MACE-MPA-0 (machine-learned potential) gives TaNbRu<sub>2</sub>Co<sub>2</sub> (Imm2) a ΔH<sub>f</sub> of -0.15 eV per atom. PW91 predicts that Sc<sub>2</sub>InGaO<sub>6</sub> (R3) (+1.5% (0001) biaxial strain) has a m<sub>e</sub>* of 0.43 mₑ. LDA gives HfTi3Si4 (Pmn21) (-1% biaxial strain in the (001) plane) (remark: doubtful: the average over energy may be far from the value at the Fermi level itself, and can even change the other way) a density of states within about 0.4 eV of the Fermi energy of 0.355 states/eV per atom. PBEsol predicts that TiPtIr2Si4 (Pm) (+1.5% uniaxial strain along [001]) has a mean atomic volume of 14.8 Å3/atom. PBEsol predicts that chalcopyrite-type NaPN<sub>2</sub> (-1.6% (001) biaxial strain) has an a of 4.887 Å, a cell parameter along the c axis of 7.153 Å, a crystal density of 3.187 g/cm^3, an average distance from each atom to its closest neighbor of 1.820 Å, a smallest first-neighbour distance of phosphorus of 1.639 Å and a largest P–ligand distance in the first coordination shell of 1.639 Å. Measurements on unstrained NaPN2 (I-42d) find a = 4.972, c = 6.976 Å (diffraction). HSE06@PBE gives a free-standing 2D crystal of Sn<sub>2</sub>CO<sub>2</sub> (biaxial strain ε<sub>∥</sub> = +1.5%) a calculated minimum direct energy gap of 2.104 eV. r2SCAN gives rutile tin dioxide (remark: without LO-TO splitting) a highest-frequency Γ mode without LO–TO splitting of 765 cm^-1. In the lab, it shows a highest zone-centre phonon of 776 cm⁻¹ (rutile, B2g Raman). PBE gives HfPtSi (F-43m) (uniaxially strained by +1% along [001]) a crystal density of 11.68 g/cm^3, an average distance from each atom to its closest neighbor of 2.647 Å, a smallest first-neighbour distance of silicon of 2.647 Å, a largest Si–ligand distance in the first coordination shell of 2.647 Å and a strain averaged over the two transverse directions of -0.364 %. HSE03 predicts that CuPt-ordered In<sub>2</sub>PAs has a calculated E<sub>gap</sub> of 0.47 eV. PBEsol gives Cu<sub>2</sub>Cr<sub>2</sub>PAs (P4mm) (+5.4% [110]/[001] shear strain) a density of states within about 0.2 eV of the Fermi energy of 0.493 states/eV per atom, a spin polarization near the Fermi level of -0.80 %, a max. atomic spin moment m<sub>s</sub> of 2.348 μB, a strain energy of 6.111 meV atom⁻¹ and a shear stress τ of 2.777 GPa. r2SCAN gives Ba3PbHf2O9 (P4/mmm) (remark: without LO-TO splitting) a highest-frequency Γ mode without LO–TO splitting of 727 cm^-1. LDA gives AuInAsCl (P3m1) a mean atomic volume of 27.3 Å3/atom. GW (G₀W₀@PBE) gives RbSr2AsBr2 (P-6m2, no. 187) a calculated minimum direct energy gap of 1.165 eV. SevenNet-l3i5 (machine-learned potential) predicts that WMoN<sub>2</sub> (Pmm2) (uniaxially strained by -0.75% along [010]) has a lowest Γ-point phonon frequency excluding acoustic modes (imaginary reported as negative) of 46.97 cm^-1. LDA gives Ga3AlSb4 (Amm2) a calculated E<sub>gap</sub> of 0.21 eV. PET-OMat-S (machine-learned potential) predicts that Sc<sub>3</sub>CoBC<sub>3</sub> (Cm) (uniaxially strained by +1.5% along [100]) has a strain energy of 1.936 meV atom⁻¹ and a uniaxial tensile stress (negative in compression) of 3.601 GPa. PET-OMat-S (machine-learned potential) predicts that Sc<sub>3</sub>In<sub>2</sub>Al<sub>3</sub>N<sub>8</sub> (Cm) has a mean atomic volume of 10.9 Å3/atom. PBE+D3(BJ) predicts that 1T-PtSe2 (P-3m1) (-1% biaxial strain in the (0001) plane) has an a of 3.734 Å, a cell parameter along the c axis of 4.876 Å, a crystal density of 9.956 g/cm^3, an average distance from each atom to its closest neighbor of 2.519 Å, a smallest first-neighbour distance of platinum of 2.519 Å and a largest Pt–ligand distance in the first coordination shell of 2.519 Å. Experimentally, unstrained PtSe2 (CdI2 type (C6), P-3m1) has a = 3.72, c = 5.06 Å. Experimentally, unstrained PtSe2 (P-3m1) has a density of 9.53 g/cm³. PBE predicts that NaCuAs (P6<sub>3</sub>/mmc) has a C33 of 37.15 GPa, a C44 of 11.05 GPa, a ν<sub>H</sub> of 0.295, an aggregate compressional wave velocity V<sub>P</sub> of 3.970 km/s, a transverse sound velocity v<sub>t</sub> of the polycrystalline aggregate of 2.142 km/s and an elastic Debye temperature θ<sub>D</sub> of 257.1 K. PET-OMat-S (machine-learned potential) predicts that Sc5InAlN7 (Cm) has a ΔH<sub>f</sub> of -1.49 eV per atom. LDA gives bismuth phosphide (BiP) (R3m) (remark: without LO-TO splitting) a highest-frequency Γ mode without LO–TO splitting of 198 cm^-1. PET-OMat-S (machine-learned potential) predicts that In2GaP3 (Imm2) (remark: without LO-TO splitting) has a highest-frequency Γ mode without LO–TO splitting of 348 cm^-1. revPBE gives CaHf<sub>2</sub>W<sub>2</sub>S<sub>6</sub> (P4/mmm) (remark: doubtful: it includes the strain energy of another functional's geometry) a ΔH<sub>f</sub> of -0.88 eV per atom. SevenNet-l3i5 (machine-learned potential) predicts that YScGaN<sub>3</sub> (P3m1) (remark: without LO-TO splitting) has a highest-frequency Γ mode without LO–TO splitting of 612 cm^-1. PBE gives LiAsCr<sub>4</sub>O<sub>8</sub> (Imm2) a m<sub>e</sub>* of 0.90 mₑ. r2SCAN gives Sc<sub>4</sub>AlGaN<sub>6</sub> (C2/m) (+2.4% (001) biaxial strain) a lowest Γ-point phonon frequency excluding acoustic modes (imaginary reported as negative) of -73.61 cm^-1, an average high-frequency dielectric constant of 8.339 and a static refractive index n(0) averaged over directions of 2.888. SevenNet-l3i5 (machine-learned potential) predicts that wurtzite CuI (P63mc) has a C44 of 12.22 GPa, a ν<sub>H</sub> of 0.350, an aggregate compressional wave velocity V<sub>P</sub> of 3.231 km/s, a transverse sound velocity v<sub>t</sub> of the polycrystalline aggregate of 1.552 km/s and an elastic Debye temperature θ<sub>D</sub> of 171.3 K. In experiments on CuI (zincblende, F-43m), the longitudinal speed of sound is 2.797 km/s (single crystal, 300 K, Hill average of single-crystal constants, ultrasonic pulse) and the Debye temperature is 181 K. PBE gives NaAgS (I4/mmm) (remark: without LO-TO splitting) a highest-frequency Γ mode without LO–TO splitting of 317 cm^-1. r2SCAN predicts that ZrTiSiGe (Pmm2) has a ΔH<sub>f</sub> of -0.52 eV per atom. PBEsol predicts that a free-standing 2D crystal of tin disulfide (SnS<sub>2</sub>) (biaxial strain ε<sub>∥</sub> = +3%) (remark: doubtful) has a reciprocal of the direction-averaged inverse hole effective mass of 0.509 mₑ. HSE06 predicts that Ga4TeSeS2 (P3m1) (+2% axial strain in the [1-100] direction) has a calculated minimum direct energy gap of 0.719 eV. PBEsol gives rock-salt barium sulfide (Fm-3m) (uniaxial [110] strain of +2%, laterally clamped) (remark: without LO-TO splitting) a highest-frequency Γ mode without LO–TO splitting of 150 cm^-1. Experimentally, unstrained BaS (Fm-3m) has a highest zone-centre phonon of 150 cm⁻¹ (infrared reflection TO mode).